ordered Sn0.75Ge0.25O2 in Immm, [010] axis strained uniaxially by +1.5% / PBE / energy relative to the unstrained cell 2.154 meV/atom / uniaxial stress, positive in tension 4.083 GPa
HfO9Sr3Ti2 in P4/mmm, +1% equibiaxial strain in (001) / PBE / strain normal to the (001) plane -0.509 %
HgCd3S4 in Pm, at 4.5 GPa / PBEsol / lattice constant a 6.607 Å / lattice constant b 4.054 Å / lattice constant c 7.004 Å / density 5.895 g/cm³ / mean distance to the nearest neighbour 2.475 Å / mean distance from the Cd site to its 4 nearest neighbours 2.474 Å
rubidium fluoride in P6_3/mmc / SCAN / volume 27 Å³/atom; vs expt.: RbF (Fm-3m): volume = 22.43 Å³/atom (diffraction)
AgBPt3 in P6/mmm / PET-OMat-S (machine-learned potential) / formation energy -0.2 eV/atom
CoRu in P4/mmm / PBEsol / longitudinal speed of sound in a polycrystal 6.889 km/s / transverse speed of sound in a polycrystal 3.955 km/s / elastic Debye temperature 575.8 K
BiSb3Se3Te3, nanosheet, +1% in-plane uniaxial strain perpendicular to the shortest lattice vector / r²SCAN (remark: doubtful) / electron affinity 4.6 eV
cubic barium titanate in Pm-3m, shear strain of +5.4% between the [110] and [001] directions / mBJ (remark: doubtful) / hole mass (harmonic mean over directions) 0.667 m_e
ordered In0.5Ga0.5P in P3m1, shear strain of +4.5% between the [11-20] and [1-100] directions / PBEsol / energy relative to the unstrained cell 5.612 meV/atom / shear stress 1.762 GPa
GeO8Ti3 in P3m1, +2% equibiaxial strain in (11-20) / PBEsol / strain normal to the (11-20) plane -2.678 %
Al4As6Ga3P in Cm / WC / mean electron effective mass 0.08 m_e
ordered Ge0.5Si0.5O2 in Cm / HSE06@PBE / computed band gap 6.0 eV
indium monotelluride in R3m / r²SCAN+D3(BJ) / volume 36 Å³/atom; vs expt.: InTe (Fm-3m): volume = 29.22 Å³/atom (diffraction)
Ba2O6SnZr in Fm-3m / RPBE / volume 15 Å³/atom
BeCrN2 in P6_3/mmc / PBEsol (remark: doubtful) / mean electron effective mass 1.58 m_e
CdGeNAs in P3m1 / r²SCAN / volume 19 Å³/atom